| Formula | Symmetry | Case | experimental value | Functional | Remark | Result |
|---|---|---|---|---|---|---|
| Ti2Se3S3 | Pm | - | - | r2SCAN+rVV10 | - | energy of formation -1.05 eV/atom |
| ScV2O4 (scandium vanadium oxide) | I41/amd | - | - | Meep, on r2SCAN+U | - | wire grid's extinction ratio at 365 nm 5.2 dB; wire grid's transmittance at 365 nm 84 % |
| Sr4TiN4 (strontium titanium nitride) | P-1 | (10-1)-oriented surface | - | r2SCAN+rVV10 | - | ionization energy 2.03 eV |
| LaTeI | Pmmn | - | - | DFT (r2SCAN) | - | volume 45.5 Å³/atom |
| baddeleyite-type tantalum oxynitride | - | - | volume 10.66 Å³/atom (diffraction) | hybrid DFT (HSE06) | - | volume 10.6 Å³/atom |
| Li2HgGeO4 | I-42m | - | - | r2SCAN, for one domain at 0 K | - | size of the longitudinal piezoelectric coefficient d along c 0.0 pC/N |
| Ni2CuB (nickel copper boride) | Pnma | - | - | DFT (r2SCAN) | - | density 8.44 g/cm³; cohesive energy 5.01 eV/atom; states at Fermi level 0.512 per eV per atom |
| B20 RuGe | P213 | (110) surface | - | r2SCAN+rVV10 | - | surface energy 2.12 J/m2 |
| Cd2SnSiP4 | I-4 | - | - | r2SCANh | - | static permittivity 12.1 |
| InGeTe3 | P-31m | - | - | an optimally tuned hybrid (PBE-based, with a spin-orbit correction) | - | computed excess of the least direct gap over the band gap, by the optimally tuned hybrid 0.19 eV |
| CdSnAsP | I212121 | temperature: 300, mass of: Sn, mass: 174.0 | - | Boltzmann equation in r2SCAN, with Sn's mass set to 174 | - | share of the lattice thermal conductivity that is tunnelling between modes at 300 K by the Boltzmann equation in r2SCAN, with one element's mass changed 0.42 %; share of the heat-carrying phonons' scattering that is by four-phonon collisions at 300 K by the Boltzmann equation in r2SCAN, with one element's mass changed 23.8 %; free path beyond which half of the heat is carried at 300 K by the Boltzmann equation in r2SCAN, with one element's mass changed 410.0 nm; lattice thermal conductivity along a at 300 K by the Boltzmann equation in r2SCAN, with one element's mass changed 13.76 W/(m K); lattice thermal conductivity along b at 300 K by the Boltzmann equation in r2SCAN, with one element's mass changed 14.59 W/(m K); lattice thermal conductivity along c at 300 K by the Boltzmann equation in r2SCAN, with one element's mass changed 14.71 W/(m K) |
| CaNiPd3O8 (calcium nickel palladium oxide) | R-3m | (0001)-oriented surface | - | DFT (r2SCAN) | may be polar | surface energy 1.10 J/m2 |
| V2BC | Cmcm | - | - | DFT (PBEsol) | - | energy of formation -0.71 eV/atom |
| platinum digermanide | Pnnm | - | - | DFT (PBEsol) | - | logarithmic mean energy of the phonons that couple 13.1 meV; London penetration depth without defects 54 nm; coherence length without defects 2282 nm; product of λ and the phonons' mean square energy 116 meV² |
| AgCu2SbTe4 | I-42m | - | - | r2SCAN+rVV10 | - | transmittance of daylight through a film 10 nm thick 33 %; plasmonic quality −ε1/ε2 at 633 nm 0.00; reflectance at 633 nm 41 %; contrast of the reflectance between polarisations at 633 nm 9 points; redness a* less yellowness b* -8.7 |
| PbSnS2 (lead tin sulfide) | Pmc21 | - | PbSnS2 (alloy, Pnma): thermal conductivity 0.4 W/(m K) (95% dense, 295 K, laser flash) | Boltzmann equation in r2SCAN+rVV10 | - | share of the lattice thermal conductivity that is tunnelling between modes at 300 K by the Boltzmann equation in r2SCAN 7.31 %; ratio of the best direction's lattice thermal conductivity to the worst's at 300 K by the Boltzmann equation in r2SCAN 2.21; lattice thermal conductivity in its worst direction at 300 K by the Boltzmann equation in r2SCAN 1.03 W/(m K); mean width of the phonons, as a share of their frequency, at 300 K by the Boltzmann equation in r2SCAN 3.22 %; mean lattice thermal conductivity at 300 K by the Boltzmann equation in r2SCAN 1.60 W/(m K) |